DFT results

We ran HSE06 on Au1 Ga1 S2 (P4<sub>2</sub>/m) and found that its calculated min. direct gap is 4.286 eV.

We ran PBEsol on scandium aluminate (Pmn2<sub>1</sub>) and found that its cell volume per atom is 16.3 Å^3/atom. Experimentally, ScAlO3 (Pnma) has a volume of 9.30 Å³/atom (283 K, diffraction).

We ran HSE06 on Cd1 Mg5 S2 Se3 Te1 (Pmm2) and found that its heat of formation is -1.21 eV atom⁻¹.

When LuAgSSe (R-3m) (-1.5% biaxial strain in the (11-20) plane) is calculated with r2SCAN, the unit cell dimension c is 32.85 angstrom, the crystallographic density D<sub>x</sub> is 7.343 g/cm³, the mean nearest-neighbor separation is 2.667 angstrom, the shortest bond length from Se to its first coordination sphere is 2.721 angstrom, the longest Se bond length in the first coordination shell is 3.087 angstrom and the out-of-plane strain normal to (11-20) is 2.142 %.

When ordered In<sub>0.25</sub>Ga<sub>0.25</sub>Al<sub>0.5</sub>P<sub>0.5</sub>Sb<sub>0.5</sub> (P2) is calculated with TASK, the m<sub>h</sub>* (harmonic average over directions) is 0.244 m_e.

We ran PET-OMat-S (machine-learned potential) on Nb2VRh (P4/mmm) and found that its G<sub>H</sub> is 57.38 GPa, its modulus of elasticity (Hill average) is 157.0 GPa, its single-crystal elastic constant C11 is 261.3 GPa, its single-crystal elastic constant C12 is 175.8 GPa, its single-crystal elastic constant C13 is 157.7 GPa and its single-crystal elastic constant C33 is 274.6 GPa.

We ran PET-OMAD-S (machine-learned potential) on Ge2 Ru1 (C2/m) (under an applied pressure of 15 GPa) and found that its cell volume per atom is 14.1 Å^3/atom.

When molybdenum diarsenide (Fd-3m) is calculated with HSE06, the cell volume per atom is 51.4 Å^3/atom. When MoAs2 (C2) is measured, the volume is 16.77 Å³/atom (diffraction).

When Co1 Fe1 Si1 Ti1 (F-43m) ((001) in-plane biaxial strain of +0.75%) is calculated with MS-B86bl, the D(E) averaged from about 0.2 eV below to about 0.2 eV above E<sub>F</sub> is 0.431 states/eV per atom, the average Fermi velocity is 2.551 10⁵ m/s, the spin polarization around the Fermi energy is 100 %, the max. atomic spin moment m<sub>s</sub> is 0.691 Bohr magnetons, the E<sub>strained</sub> − E<sub>unstrained</sub> is 0.854 meV/atom and the average in-plane normal stress (+ tensile, − compressive) is 1.692 GPa.

We ran PBEsol on Nb5 Sc1 (Cmmm) and found that its softest optical mode frequency at q = 0 (negative if unstable) is 113.5 1/cm.

When CaAgO2 (C2/m) is calculated with PBEsol, the ⟨d⟩ from the Ca site to its 6 NNs is 2.382 angstrom.

We ran optB88-vdW on magnesium peroxide (Pa-3) ((001) in-plane biaxial strain of -1.5%) and found that its cell volume per atom is 9.6 Å^3/atom.

When Hg3 K6 O1 (C2/m) (under an applied pressure of 1 GPa) is calculated with HSE06, the calculated band gap E<sub>g</sub> is 0.00 eV.

We ran SevenNet-0 (machine-learned potential) on B2 W2 Zr1 (I4/mmm) and found that its heat of formation is -0.36 eV atom⁻¹.

When ordered PbSe<sub>0.25</sub>S<sub>0.5</sub>Te<sub>0.25</sub> (Pmmm) is calculated with PET-MAD-S 1.6 (machine-learned potential), the heat of formation is -0.60 eV atom⁻¹.

We ran r2SCAN on NaCuS (P-6m2) and found that its heat of formation is -0.80 eV atom⁻¹.